DFT results

Compound	Space group	Case	Theory	Remark	Highest Γ-point phonon frequency [cm-1]	experiment
hexagonal PtSn	-	-	PBEsol	without LO-TO splitting	191	-
Ag$_3$AuIn$_2$La$_2$Mg$_2$	No. 5	same cell size and shape as Mg$_2$La$_2$Ag$_3$AuAl$_2$	SevenNet-0 (machine-learned potential)	without LO-TO splitting	236	-
GeO$_8$Ti$_3$	No. 115	-	PBEsol	without LO-TO splitting	717	-
As$_2$LaNiPd	No. 119	+1% isotropic strain within the (110) plane	MACE-MPA-0 (machine-learned potential)	without LO-TO splitting	209	-
Ga4Al2As5Sb	P3m1	-	r2SCAN	without LO-TO splitting	384	-
AuCuO$_4$Rb$_2$	No. 38	-	HSE06	without LO-TO splitting	663	-
As$_2$BIn$_3$P$_2$	No. 38	-	PBEsol	without LO-TO splitting	537	-
CHf$_2$	No. 162	-	PET-OMat-S (machine-learned potential)	without LO-TO splitting	598	-
Ni$_6$SnTa	No. 123	-1% isotropic strain within the (110) plane	r2SCAN	without LO-TO splitting	269	-
wolframite-type MoNiO$_4$	No. 13	+1.2% strain applied along the [100] axis	r2SCAN	not the ground state; without LO-TO splitting	836	unstrained MoNiO4 (P2/c): highest zone-centre phonon = 852 cm⁻¹ (polycrystal, 295 K, Raman spectroscopy)
InGa3P3Sb	P3m1	-0.8% biaxial strain in the (11-20) plane	r2SCAN	without LO-TO splitting	372	-
RhPtAl2	Pmmm	-	MACE-MPA-0 (machine-learned potential)	without LO-TO splitting	340	-
AgAu$_2$Sn	No. 123	-	PBEsol	without LO-TO splitting	155	-
InPt$_2$SbTi$_2$	No. 122	-	PBEsol	without LO-TO splitting	262	-
Ca$_3$SeTe$_2$	No. 71	-	vdW-DF2	without LO-TO splitting	181	-
ordered MoGe$_{0.5}$Si$_{1.5}$	No. 38	-	PBEsol	without LO-TO splitting	409	-
HgGaAsS	R3m	-	PET-MAD-S 1.6 (machine-learned potential)	without LO-TO splitting	314	-
AlIn$_2$N$_3$	No. 156	at p = 15 GPa	r2SCAN	without LO-TO splitting	836	-
CuAu-I ordered In$_{0.5}$Ga$_{0.5}$As	-	+2% strain applied along the [001] axis	PBEsol	without LO-TO splitting	237	-
C$_2$PSiW$_4$	No. 187	-	PBEsol	without LO-TO splitting	646	-
Heusler Co$_2$MnSi	No. 225	-0.5% isotropic strain within the (001) plane	PET-OMat-S (machine-learned potential)	without LO-TO splitting	307	-
AsPSnZn	No. 24	-	PBEsol	without LO-TO splitting	322	-
NaAlSnTeSe3	P1	-	PBEsol	without LO-TO splitting	375	-
AlLaLi$_2$O$_4$	No. 121	+0.8% isotropic strain within the (110) plane	PBEsol	without LO-TO splitting	675	-
Cu$_2$HgPbS$_2$Te$_2$	No. 42	-	PET-MAD-S 1.6 (machine-learned potential)	without LO-TO splitting	270	-
ordered Sr$_{0.5}$Ca$_{0.5}$Sc$_2$O$_4$	No. 216	+0.75% isotropic strain within the (110) plane	HSE06	without LO-TO splitting	645	-
Rh$_3$Sb	No. 221	(001) plane strained biaxially by +2.4%, remaining dimensions unchanged	LDA	without LO-TO splitting	212	-
YbOCl	R-3m	at 6 GPa	r²SCAN+D3(BJ)	doubtful: two programs disagree under rVV10; without LO-TO splitting	486	-
Rb2LiIrBr6	P-3m1	+2.4% biaxial strain in the (11-20) plane	r2SCAN	without LO-TO splitting	256	-
ordered Sc$_{0.2}$In$_{0.4}$Ga$_{0.4}$N	No. 44	-	PBEsol	without LO-TO splitting	662	-
TiSiC2	P63mc	at 10 GPa	r2SCAN	without LO-TO splitting	858	-
Ca$_2$PSb$_2$	No. 71	-	PBEsol	without LO-TO splitting	258	-